Computed values

| compound | space group | system | lab value | theory | remark | work function [eV] |
|---|---|---|---|---|---|---|
| rock-salt NbC | #225 | (001)-oriented surface, 11.2 Å slab | NbC (Fm-3m): work function 4.02 eV (298 K) | PW91 | - | 3.7 |
| Al1 Cu1 | - | thin (11-20)-oriented layer, about 10 Å thick, with gallium in place of the outermost aluminum | - | DFT-PBEsol | - | 4.3 |
| rhombohedral C1 Si3 | #160 | (11-20)-oriented surface, 4.9 Å slab | - | DFT-PBEsol | - | 5.1 |
| bcc W | - | (111)-oriented surface, 10.9 Å slab | work function 4.38 eV (single crystal, (111) face, Richardson plot slope, thermionic emission) | DFT-PBE | - | 4.1 |
| hexagonal Mo1 N1 | #194 | (11-20)-oriented surface, 5.7 Å slab | Mo1 N1 (phase not stated): work function 5.33 eV (capacitor top electrode material) | DFT (LDA) | - | 4.7 |
| trigonal Cl1 Cu1 P1 Sb1 | #156 | 2D sheet, 2L | - | DFT (LDA) | doubtful | 6.3 |
| trigonal Al3 Cu1 Ni1 | #164 | (11-20)-oriented surface, 4.1 Å slab | - | DFT-PBEsol | - | 4.6 |
| trigonal C1 N1 Nb1 W1 | #156 | (11-20)-oriented surface, 4.4 Å slab | - | r2SCAN+SOC | - | 4.2 |
| β-SbO2 | C2/c | (110) surface, 10.1 Å film | - | DFT (r2SCAN) | - | 5.7 |
| 1T-TaS2 | #164 | 2D sheet, 1 monolayer | TaS2 (P-3m1): work function 5.2 eV | PBE+D3(BJ) | - | 5.0 |
| orthorhombic Ag1 Ca2 Ge1 | #38 | (010)-oriented surface, 3.9 Å slab | - | DFT-PBEsol | - | 2.4 |
| monoclinic Ag1 Au3 | #12 | (010)-oriented surface, 8.6 Å slab | - | PW91 | - | 4.6 |